How well do first-principles methods describe HoPdSn (Pnma)?

### Volume
| source | value | notes |
|---|---|---|
| r2SCAN | 21.69 Å³/atom | calculated |
| lab | 21.37 Å³/atom | diffraction |